PbGeSn2S3Se (Pm) was studied in PBEsol, where its atomic volume equals 24 Å^3/atom.
In2Al2N3As (Pmm2) was studied in PBEsol, where its atomic volume equals 15 Å^3/atom.
Au3InSnBi (R3) was studied in OFR2, where its atomic volume equals 23 Å^3/atom.
Ca4Cu (Pm-3m) was studied in PBEsol, where its atomic volume equals 35 Å^3/atom.
Within PET-OMat-S (machine-learned potential), In6P3BiSb2 (P3m1) is found to have an atomic volume of 32 Å^3/atom.
MgNi2P2 (Fmmm) was studied in PET-OMat-S (machine-learned potential), where its atomic volume equals 13 Å^3/atom.
CaCoSn (P4/nmm) was studied in r2SCAN+rVV10, where its atomic volume equals 23 Å^3/atom.
Within PBEsol, ordered Sn0.25Si0.25Ge0.5 (P-4m2) is found to have an atomic volume of 25 Å^3/atom.
Within r²SCAN, NbRu (P4/nmm) is found to have an atomic volume of 16 Å^3/atom. Experimentally, NbRu (P4/mmm) has a volume of 15.88 Å³/atom (diffraction).
Within PBEsol, TiGaSi (Cmcm) (+0.8% uniaxial strain along [010]) is found to have an atomic volume of 15 Å^3/atom.
ZrMoN (Pmn21) was studied in PBEsol, where its atomic volume equals 13 Å^3/atom.
CuNiGe3O8 (Cm) (-0.75% biaxial strain in the (100) plane) was studied in r2SCAN+rVV10, where its atomic volume equals 10 Å^3/atom.